Computed values

SevenNet-l3i5 (machine-learned potential) run on NaBi2 in Fd-3m, Ge substituting for Bi, 1 in 16 finished: energy of substitution = 0.15 eV
PBEsol run on Ag2AlBSe4 in #82 (remark: without LO-TO splitting) finished: highest phonon wavenumber at q = 0 (without LO–TO splitting) = 544 cm⁻¹
r2SCAN+rVV10 run on stannite Cu2HgGeS4, Mn-on-Cu substitution (Mn_Cu), 1 in 8 (remark: doubtful: the moment doesn't fit the electron count, so bands are partly filled on this k-mesh) finished: net spin magnetisation per cell = 4.519 μ_B, maximum spin magnetic moment on a single atom = 4.246 μ_B
r2SCAN run on ZrTi2N3 in P-3m1, P substituting for N (site 2 of 4), 1 in 24 finished: a-axis length = 3.108 Å, unit-cell edge length c = 15.20 Å, ⟨d⟩ from the doped site to its 6 NNs = 2.330 Å, per-atom volume change ΔV/V0 = 2.420 %
PET-OMat-S (machine-learned potential) run on SrCo2Al9 intermetallic in #191, Au-on-Co substitution (Au_Co), 1 in 4 finished: energy of substitution = 1.30 eV
rev-vdW-DF2 run on CaPd6In6 in C2/m, neutral Ca-on-In antisite (6-fold site), 26-atom cell finished: electronic density of states near the Fermi level (within about 0.4 eV) = 0.467 states/eV per atom
r2SCAN+rVV10 run on NiC2N2Se2 in #12 finished: mass per unit volume = 3.703 g/cc, average distance from each atom to its closest neighbor = 1.457 Å, a-axis length = 10.64 Å, lattice parameter b = 3.761 Å, unit-cell edge length c = 6.138 Å, β (conventional cell) = 101.3 °
HSEsol run on MgScNi intermetallic in #123, (110) surface, 4.5 Å film finished: calculated band gap = 0.00 eV
r2SCAN+rVV10 run on In2PAs in Pca21, (100) surface, 10.9 Å film finished: E_surf = 0.69 J/m²
r2SCAN+rVV10 run on hexagonal cadmium(II) telluride, Fe-on-Cd substitution (Fe_Cd), 1 in 18 (remark: doubtful) finished: calculated widest DOS gap near the Fermi level EF = 0.573 eV; vs measured: CdTe (P63mc): band gap 1.47 eV (film, UV-Vis absorption)
PBEsol run on trigonal BaSi2 in P-3m1, Ta substituting for Ba, 1 in 9 finished: electronic density of states near the Fermi level (within about 0.4 eV) = 0.437 states/eV per atom
HSE03 run on RhCoCu2Al6 in P3m1 finished: calculated band gap = 0.00 eV